When WMoS<sub>2</sub>Se<sub>2</sub> (No. 156) is calculated with LDA+SOC, the calculated VBM–CBM gap is 0.49 eV. In the lab, WMoS2Se2 (alloy, P63/mmc) shows an optical gap of 1.74 eV (nanostructure, UV-Vis absorbance).

When cubic potassium hexachlorotellurate(IV) is calculated with DFT (r2SCAN), the electron band mass is 0.56 m0.